Formula & Space group & Case & Method & Remark & Result & observed \\
\hline
Mn3GaN & Pm-3m & - & DFT (LDA) & - & formation energy -0.51 eV/atom & - \\
AgTa & Cmmm, #65 & - & MACE-MPA-0 (machine-learned potential) & - & incompressibility 133 GPa & - \\
B$_2$NP & P$\bar{6}$m2, #187 & - & GFN1-xTB (tight binding) & doubtful: it relaxed to a cell whose proportions differ from the given one's by over 8%; without LO-TO splitting & maximum zone-center phonon frequency (no LO-TO splitting) 1362 cm⁻¹ & - \\
AlGaSc$_2$O$_6$ & R3, #146 & +3% biaxial strain in the (0001) plane & MACE-MPA-0 (machine-learned potential) & - & V/N 11.0 Å^3/atom & - \\
FeSi-type ruthenium monosilicide & - & - & AM05 & - & calculated lowest direct band-gap energy E$_{dir}$ 0.308 eV & band gap 0.26 eV (electrical transport) \\
Al$_2$CuTa & I4/mmm, #139 & +3.38% shear strain between [100] and [001] & DFT-PBE & - & nearest-neighbor distance averaged over all atoms 2.693 angstrom; shortest bond length from Cu to its first coordination sphere 2.697 angstrom; longest Cu bond length in the first coordination shell 2.924 angstrom & - \\
PbSiGe$_2$ & R3m, #160 & -3% uniaxial strain along [1-100] & LAK & - & calculated E$_g$ 0.00 eV & - \\
NbSi4C5 & P3m1 & - & GFN1-xTB (tight binding) & doubtful: the cell is unstable against strain in DFT & polycrystalline shear modulus in the Voigt-Reuss-Hill approximation 91.44 GPa; polycrystalline Young's modulus (Hill) 234.1 GPa; C$_{11}$ 333.4 GPa; C$_{12}$ 118.9 GPa; C$_{13}$ 84.30 GPa; C$_{33}$ 353.1 GPa & - \\
rock-salt rubidium fluoride & - & - & AM05 & - & electron effective mass m* 0.49 m_0 & - \\
NaCu4Bi2 & R-3m & - & DFT-PBEsol & - & V/N 19.8 Å^3/atom & - \\
AgCuCl2 & P3m1 & - & DFT-r2SCAN & - & reciprocal of the direction-averaged inverse hole effective mass 1.180 m_0 & - \\
Sc$_4$SeS$_5$ & - & nanosheet & PBEsol0 & - & calculated lowest direct band-gap energy E$_{dir}$ 2.772 eV & - \\